- ordered Mg<sub>0.5</sub>Zn<sub>0.5</sub>O (space group P3m1), uniaxially strained by -3% along [0001], zero transverse strain: HSE06@PBE calculated minimum direct energy gap 3.712 eV [measured: Mg0.5Zn0.5O (alloy, P63mc): band gap 4.5 eV (film)]
- YAlO3 (space group I4/mcm): revPBE calculated minimum direct energy gap 3.756 eV
- ordered GeS<sub>0.5</sub>Se<sub>0.5</sub> (space group Pmn2<sub>1</sub>), -0.5% uniaxial deformation along [100]: r2SCAN calculated minimum direct energy gap 1.275 eV [measured: unstrained GeS0.5Se0.5 (alloy, Pnma): smallest direct gap 1.38 eV (polarised absorption and photoreflectance)]
- MnSiO<sub>3</sub> (space group R-3), keeping the MnGeO<sub>3</sub> lattice: HSE06 calculated minimum direct energy gap 4.705 eV, largest local magnetic moment (spin contribution) 4.590 μ_B
- ordered Ge<sub>0.5</sub>Si<sub>0.5</sub>O<sub>2</sub> (space group Cmmm), keeping the TiSiO<sub>4</sub> lattice: GW (G₀W₀@PBE) calculated minimum direct energy gap 4.789 eV
- InAl<sub>3</sub>P<sub>2</sub>As<sub>2</sub> (space group R3m), (0001) plane strained biaxially by -1.5%: PBEsol calculated minimum direct energy gap 1.674 eV
- SnCdO2 (space group P21/m): PBE0@PBE calculated minimum direct energy gap 2.217 eV
- TaNb<sub>2</sub>VO<sub>10</sub> (space group P-4), (001) plane strained biaxially by -3.6%: PW91 calculated minimum direct energy gap 2.424 eV